Computed values

Task: estimate the r2SCAN result for the (001) surface of NbGa (I41/amd) (9.8 Å film).
Answer: density of states within about 0.2 eV of the Fermi level 0.347 states/eV per atom

Task: estimate the HSE06 result for S substituting for Br (next to 2 Th) in a sheet of SrThBr6 (1 in 24).
Answer: ionization potential 7.35 eV

Task: estimate the PBEsol result for a (10-10)-oriented surface of trigonal UBi2O6 (P-3m1, #164) (10.0 Å film).
Answer: surface energy 0.86 J/m²

Task: estimate the r2SCAN result for tetragonal Ca2Sn2AsP (P4mm, #99).
Answer: energy of formation -0.86 eV per atom

Q: What does HSE06 give for orthorhombic Mg6Pd2AlGa (Pmm2, #25) (remark: doubtful: it includes the strain energy of another functional's geometry)?
A: The energy of formation is -0.42 eV per atom.

Task: estimate the r2SCAN+rVV10 result for alpha-As2Te3 (C2/m).
Answer: calculated widest gap near the Fermi level 0.593 eV and calculated gap between filled and empty levels 0.593 eV
Measurements on As2Te3 (C2/m) find a band gap of 1.0 eV (monoclinic, 0 K).

Task: estimate the HSE06 result for Re at the Sn position in rock salt tin(II) telluride (1 in 16) (remark: doubtful).
Answer: calculated widest gap near the Fermi level 0.553 eV, calculated gap between filled and empty levels 0.553 eV and net spin moment of the cell 1 μB
In experiments on undoped SnTe (rock salt, Fm-3m), the band gap is 0.18 eV.

Task: estimate the PBEsol result for hexagonal Ni3Zn4 (P6_3/m, #176).
Answer: density of states within about 0.4 eV of the Fermi level 0.571 states/eV per atom

Q: What does r2SCAN give for Sn substituting for Nb (site 1 of 2) in CoNb3S6 (P6322) (1 in 12) (remark: doubtful: a missing or small moment may come from starting with too little spin, or none)?
A: The lattice constant a is 5.800 Å and the lattice constant c is 11.72 Å.

Q: What does r2SCAN+SOC give for a neutral N vacancy (site 2 of 3) in trigonal In4N3P (P3m1, #156) (32-atom cell, from the pure elements) (remark: doubtful: it includes the strain energy of another functional's geometry)?
A: The defect formation energy is 1.65 eV.

Q: What does HSE06+D3(BJ) give for neutral antisite S on the Se sublattice (site 2 of 6) in trigonal Sn3GeS2Se6 (P3m1, #156) (36-atom cell)?
A: The calculated widest gap near the Fermi level is 0.687 eV and the calculated gap between filled and empty levels is 0.687 eV.

Q: What does r2SCAN give for tetragonal Ga4NbVP2O16 (I-4, #82) (remark: doubtful)?
A: The mean electron mass is 7.44 electron masses.